First-principles data

At the PET-OMat-S (machine-learned potential) level, AlGa5As5Sb [P3m1, #156] shows a volume of 24.8 A^3/atom.

At the PBE level, ordered Sn0.125Si0.875C [Pm, #6] (biaxially strained by +1.5% in the (001) plane) shows a volume of 11.5 A^3/atom.

According to PBE, MnP-type platinum monogermanide [Pnma, #62] (uniaxial [010] strain of +2%) has a lattice parameter a of 5.784 Å, a b-axis length of 3.818 Å, a length of lattice vector c of 6.144 Å, a density ρ of 13.11 g cm⁻³, a mean NN distance of 2.509 Å and a minimum first-shell distance around Pt of 2.509 Å. As measured, PtGe (Pnma) has a = 5.719, b = 3.697, c = 6.084 Å (diffraction, on the paper's own axes).

At the PBE level, hexagonal lanthanum chloride [P63/m, #176] (biaxially strained by -2.4% in the (0001) plane) shows a calculated band gap of 4.01 eV. As measured, unstrained LaCl3 (P63/m) has a band gap of 7.0 eV.

According to MACE-MPA-0 (machine-learned potential), ZnHgPbS3 [P3m1, #156] has a ΔHf of -0.38 eV per atom.

At the rev-vdW-DF2 level, InGa3N3Sb [P3m1] (-1.5% biaxial strain in the (0001) plane) shows a relative change in the (0001) interplanar spacing of 0.421 %.

According to PBEsol, ordered Hg0.4Zn0.6S0.8Se0.2 [Imm2, #44] (shear strain of +1.5% between the [100] and [010] directions) has a harmonic average of the effective mass of holes over crystal directions of 0.171 m_e, a strain energy per atom of 0.227 meV per atom and a shearing stress of 0.218 GPa.

At the LDA level, AlBNAs [R3m] (remark: without LO-TO splitting) shows a highest-frequency Γ mode without LO–TO splitting of 909 cm^-1.

According to PBE, FeMnBi2O6 [P4/mmm, #123] has a density of states within about 0.2 eV of the Fermi energy of 0.375 states/eV per atom, a spin polarisation near the Fermi level of -42.36 % and a highest spin moment of any atom of 3.249 Bohr magnetons.

At the PBEsol level, ordered In0.5Al0.5P0.5Sb0.5 [P3m1, #156] shows a density of states within about 0.2 eV of the Fermi energy of 0.084 states/eV per atom.

According to PET-OMat-S+D3(BJ) (machine-learned potential), ordered Sn0.5Ge0.5S0.5Se1.5 [P3m1, #156] has a bulk modulus B0 of 42 GPa.

According to PBE, Co2ScGe2 [Pbcm, #57] has a lattice parameter a of 7.659 Å, a b-axis length of 6.963 Å and a length of lattice vector c of 5.297 Å.

At the PBEsol level, ordered Hf0.25Zr0.25Ti0.5O2 [Pmm2, #25] shows a lattice parameter a of 3.475 Å, a b-axis length of 6.945 Å, a length of lattice vector c of 5.135 Å, a density ρ of 6.612 g cm⁻³ and a mean NN distance of 1.979 Å.

According to PBE, Al2B2N3P [Cm, #8] has a lattice parameter a of 11.14 Å, a b-axis length of 3.055 Å, a length of lattice vector c of 5.225 Å, a density ρ of 3.104 g cm⁻³, a mean NN distance of 1.703 Å and a conventional-cell β of 116.7 °.

At the PBE+D3(BJ) level, selenium disulfide [C2, #5] shows a lattice parameter a of 7.133 Å, a b-axis length of 4.288 Å, a length of lattice vector c of 9.312 Å, a density ρ of 3.338 g cm⁻³, a mean NN distance of 2.144 Å and a conventional-cell β of 90.77 °.

At the LDA level, germanium nitride [I-43d, #220] (remark: without LO-TO splitting) shows a highest-frequency Γ mode without LO–TO splitting of 854 cm^-1. When Ge3N4 (Fd-3m) is measured, the highest zone-centre phonon is 856 cm⁻¹ (powder, Raman spectroscopy).

At the PBEsol level, Al2InN3 [Cmc21, #36] shows an electron effective mass m* of 0.25 m_e.

At the r2SCAN level, Ag2InSn [Cmmm] shows a mean magnitude of the group velocity on the Fermi surface of 11.97 10⁵ m/s.

At the PBEsol level, ordered Ta0.5Nb0.5As0.5P0.5 [Imm2, #44] (biaxially strained by +2.4% in the (001) plane) shows a density of states within about 0.2 eV of the Fermi energy of 0.186 states/eV per atom.

At the MACE-MPA-0+D3(BJ) (machine-learned potential) level, titanium dioxide [P3221, #154] shows a volume of 18.7 A^3/atom. When TiO2 (P42/mnm) is measured, the volume is 10.41 Å³/atom (diffraction).

At the PBE0 level, ordered Al0.375Ga0.625N [Pmm2, #25] shows a calculated Eg^dir of 3.856 eV.

At the revPBE level, hexagonal vanadium diboride shows a density of states within about 0.2 eV of the Fermi energy of 0.412 states/eV per atom and a mean magnitude of the group velocity on the Fermi surface of 4.829 10⁵ m/s.

At the PBE+U level, wolframite-type manganese tungstate shows a highest spin moment of any atom of 4.620 Bohr magnetons. As measured, it has an ordered moment of 4.6 μB (for Mn, at a low temperature, by neutron powder diffraction, on a polycrystal).

According to PET-OMAD-S (machine-learned potential), ordered Ga0.5Al0.5As0.5Sb0.5 [P3m1, #156] (under uniaxial strain of +1.6% in the [0001] direction, other dimensions fixed) (remark: without LO-TO splitting) has a highest-frequency Γ mode without LO–TO splitting of 314 cm^-1.